First-principles data

stibnite (antimony(III) sulfide) was studied in PBE0, where its unit cell dimension a equals 12.019 angstrom, its lattice constant b equals 3.820 angstrom and its unit-cell edge length c equals 11.406 angstrom. Experiment gives it a = 11.314, b = 3.837, c = 11.234 Å (293 K, diffraction, on the paper's own axes). Within r2SCAN+D3, CsCl-type ammonium chloride [P$\bar{4}$3m, No. 215] is found to have a calculated minimum direct band gap of 5.84 eV. tetragonal gamma-lithium metaaluminate was studied in DFT (LDA), where its calculated band-gap energy equals 4.88 eV. orthorhombic perovskite strontium hafnium oxide [Pnma, No. 62] was studied in RPBE, where its E$_{f}$ equals -3.15 eV/atom. Experimentally, it has a formation enthalpy of -426.26 kcal/mol (298 K). Within DFT-r2SCAN, tetraberyllium boride [P4/nmm, No. 129] is found to have a compression modulus of 140 GPa. Measurements on Be4B (P4/nmm) find a bulk modulus of 123 GPa (298 K, adiabatic). Within B3LYP, Cr2N [P-31m] is found to have a calculated band-gap energy of 0.00 eV. When it is measured, the band gap is 0 eV (metallic, no gap). europium hexaboride [Pm$\bar{3}$m, No. 221] was studied in r2SCANh, where its unit cell dimension a equals 4.161 angstrom. When it is measured, a = 4.185 Å (cubic). Within rVV10, tetragonal barium molybdate(VI) is found to have an elastic modulus C$_{33}$ of 88.7 GPa, an elastic modulus C$_{44}$ of 29.2 GPa and an elastic modulus C$_{66}$ of 36.2 GPa. Within PBEsol with ACBN0's U's, cotunnite-type PbBr2 [Pnma] (on the r2SCAN+rVV10 structure) is found to have a calculated band-gap energy of 4.30 eV. Experiment gives it an optical gap of 3.93 eV (8 K, two-photon excitation spectroscopy). Li2Mo2O5(SeO3)2 [Pmn21] was studied in DFT-r2SCAN, where its volume equals 13.1 Å^3/atom. triclinic cupric tungstate was studied in revPBE+D3, where its local spin moment on Cu equals 0.57 Bohr magnetons. As measured, CuWO4 (P-1) has an ordered moment of 0.67 μB (triclinic cuproscheelite, for Cu). Within HLE17, Magnéli phase tetratitanium heptaoxide (after r2SCAN+U structural relaxation) is found to have a calculated minimum direct band gap of 0.44 eV.